Simulation summary

MnPd in P4/mmm, no. 123 / r²SCAN (remark: not the ground state) / volume per atom: 15.1 Å^3/atom; vs measured: volume 14.84 Å³/atom (diffraction)
Mn3CoNi4 in P4/mmm, no. 123, biaxial ε_∥ = +1.5%, (001) plane / MEAM (force field) / volume per atom: 11.6 Å^3/atom
Mg2Hg6S5Se3 in P3m1, no. 156, biaxial ε_∥ = -1.2%, (11-20) plane / MACE-MPA-0+D3(BJ) (machine-learned potential) / volume per atom: 26.2 Å^3/atom
Ni3N in P6_322, no. 182 / vdW-DF3-opt2 / volume per atom: 9.7 Å^3/atom
A15 W, +2% uniaxial strain parallel to [111] / SevenNet-l3i5 (machine-learned potential) / volume per atom: 16.5 Å^3/atom; vs measured: unstrained W (Pm-3n): volume 16.42 Å³/atom (diffraction)
MoRuCo in Amm2, no. 38, biaxial ε_∥ = +1%, (001) plane / MACE-MPA-0 (machine-learned potential) / volume per atom: 13.5 Å^3/atom
ScZrBi in I4/mmm, no. 139, biaxial ε_∥ = -4.5%, (110) plane / vdW-DF2 / volume per atom: 24.9 Å^3/atom
YCuP2Se6 in P-31c / rev-vdW-DF2 / volume per atom: 24.4 Å^3/atom
K2InGaTe4 in I-4, no. 82, I-4 site ordering, fraction of unlike pairs = 33% / HSE06 / volume per atom: 39.5 Å^3/atom
ZrS in P4/nmm, no. 129, +1% uniaxial strain parallel to [100] / PBEsol / volume per atom: 17.3 Å^3/atom; vs measured: unstrained ZrS (P4/nmm): volume 19.88 Å³/atom (diffraction)
Cd7S2SeTe4 in R3m, no. 160 / r²SCAN / volume per atom: 25.1 Å^3/atom
LaIrCoO6 in P312, no. 149, pressure: 2 GPa / PBEsol / volume per atom: 12.4 Å^3/atom
ScAl4N5 in Immm, no. 71, biaxial ε_∥ = -1.2%, (001) plane / MACE-MPA-0 (machine-learned potential) / volume per atom: 9.0 Å^3/atom
HfZr4Zn5 in P4/mmm, -0.8% uniaxial strain along [100] / HSE06 / volume per atom: 18.4 Å^3/atom
Hf3PdO in Cmcm / HSE06 / volume per atom: 16.5 Å^3/atom
HfZrSi2C4 in P3m1, no. 156, biaxial ε_∥ = +4.5%, (0001) plane / r²SCAN / volume per atom: 14.0 Å^3/atom